Computed values

Calculations on Al1 Ca1 Cd1 Si2 (space group P3m1, #156) with revTPSS yield a N(E) within ~0.2 eV of EF of 0.379 states/eV per atom. Calculations on rhombohedral GeSe with DFT (PBE) yield a K0 of 36 GPa. As measured, GeSe (Pnma) has a bulk modulus of 37.9 GPa. With r2SCAN meta-GGA, we obtain for Al1 As1 Ga1 N1 (space group R3m, #160) (+1.5% biaxial strain in the (0001) plane) a N(E) within ~0.2 eV of EF of 0.109 states/eV per atom, a strain-induced change in total energy of 4.320 meV/atom and a mean in-plane stress (negative in compression) of 2.761 GPa. Calculations on calcite-type InBO3 (space group R-3c, #167) with GW (G0W0 from PBE) yield a calculated bandgap energy of 4.91 eV. Experimentally, it has a band gap of 5.4 eV (powder). With DFT-LDA, we obtain for Cl1 O1 Ti1 (space group Pmmn, #59) a calculated bandgap energy of 0.00 eV. When it is measured, the band gap is 1.8 eV (bulk). With r2SCAN meta-GGA, we obtain for Au2 In1 (space group P63/mmc, #194) a volumetric mass density of 14.72 g cm⁻³, an average distance from each atom to its closest neighbor of 2.806 angstrom, a cell parameter a of 4.801 angstrom, a cell length c of 5.751 angstrom and a mean first-shell distance at the Au site of 3.041 angstrom. With r2SCAN meta-GGA, we obtain for SnPb6Ge7 (space group C2) (remark: doubtful: it includes the strain energy of another functional's geometry) a formation energy per atom of 0.20 eV atom⁻¹. With HSE06 hybrid DFT, we obtain for Pb1 S3 Zr1 (space group Pnma, #62) a calculated lowest direct bandgap of 2.159 eV. Calculations on Ge1 Hf3 O8 (space group Amm2, #38) with DFT (PBE) yield a formation energy per atom of -3.01 eV atom⁻¹. With vdW-DF-cx+U, we obtain for Hf1 O2 (space group Fm-3m, #225) (on the lattice of CeO2) an arithmetic mean of the Voigt and Reuss shear moduli of 39.35 GPa, a VRH-averaged elastic modulus E of 100.8 GPa, an elastic constant C11 of 307.8 GPa, an elastic constant C12 of -39.25 GPa and an elastic constant C44 of 4.15 GPa. As measured, unstrained Hf1 O2 (P21/c) has a shear modulus of 109.2 GPa (powder, sonic resonance at room temperature). As measured, unstrained Hf1 O2 (monoclinic, P21/c) has a Young's modulus of 240 GPa (298 K). With DFT (PBE), we obtain for HfZr3O8 (space group Pmm2) (+1.6% biaxial strain in the (100) plane) (remark: without LO-TO splitting) a maximum zone-center phonon frequency (no LO-TO splitting) of 668 1/cm. Calculations on O6 Ru1 Sr2 Ti1 (space group P4/mcc, #124) with DFT (PBE) (remark: doubtful) yield an energy relative to the ordered I4/m structure of 6.576 meV/atom. Calculations on Al1 O6 Sc1 Y2 (space group P-6m2, #187) with r2SCAN meta-GGA yield a hole effective mass (harmonic mean over directions) of 1.489 m_0. Calculations on Hg1 Pt2 S3 (space group P-3m1, #164) (on the lattice of Pt2HgSe3) with DFT (PBEsol) yield a N(E) within ~0.4 eV of EF of 0.210 states/eV per atom. Calculations on O5 W1 Zr1 (space group I4mm, #107) with DFT (PBE) yield a volume of 19.7 Å^3/atom. With GW (G0W0 from PBE), we obtain for ordered Ge0.125Si0.875 (space group P-4m2, #115) a calculated lowest direct bandgap of 1.149 eV. Calculations on Cd2 Mg1 Se3 (space group P21, #4) (+0.5% uniaxial strain along [010]) with r2SCAN meta-GGA yield a volume of 28.0 Å^3/atom. With DFT (PBEsol), we obtain for La1 Zn2 (space group P6/mmm, #191) (at 3 GPa) a cell parameter a of 4.568 angstrom, a cell length c of 3.397 angstrom, a volumetric mass density of 7.296 g cm⁻³, an average distance from each atom to its closest neighbor of 2.804 angstrom, a d_min(Zn–first shell) of 2.637 angstrom and a distance from zinc to the furthest atom in its first coordination sphere of 2.637 angstrom. With DFT (PBE), we obtain for bcc V a N(E) within ~0.2 eV of EF of 1.795 states/eV per atom, a ⟨vF⟩ of 3.904 10⁵ m/s, an arithmetic mean of the Voigt and Reuss shear moduli of 36.40 GPa, a VRH-averaged elastic modulus E of 102.4 GPa, an elastic constant C11 of 270.5 GPa and an elastic constant C12 of 139.0 GPa. Measurements on it find a shear modulus of 48 GPa (bcc), a Young's modulus of 131 GPa (bcc, average), a C11 of 229.51 GPa (cubic, single crystal, 200 K) and a C12 of 118.7 GPa (cubic, single crystal, 300 K). With DFT (PBEsol), we obtain for wurtzite AlSb (remark: doubtful) a static k value of 13.0. In the lab, AlSb (F-43m) shows a static permittivity of 11 (300 K). Calculations on Ag1 S2 Sc1 (space group R3m, #160) with PBE0 yield a calculated lowest direct bandgap of 3.757 eV. With DFT (PBEsol), we obtain for N2 O1 Zr2 (space group P21/m, #11) (-1.5% biaxial strain in the (001) plane) a calculated bandgap energy of 0.93 eV. Calculations on Mo1 P1 (space group P-6m2, #187) (+2.4% biaxial strain in the (0001) plane) with SevenNet-l3i5 (machine-learned potential) yield a volume of 15.0 Å^3/atom. In the lab, unstrained Mo1 P1 (P-6m2) shows a volume of 14.35 Å³/atom (diffraction). With DFT (PBE), we obtain for LiGeNbO5 (space group Pnma) (-1% uniaxial strain along [100]) a strain-induced change in total energy of 0.509 meV/atom and a uniaxial stress (tension positive) of -1.083 GPa.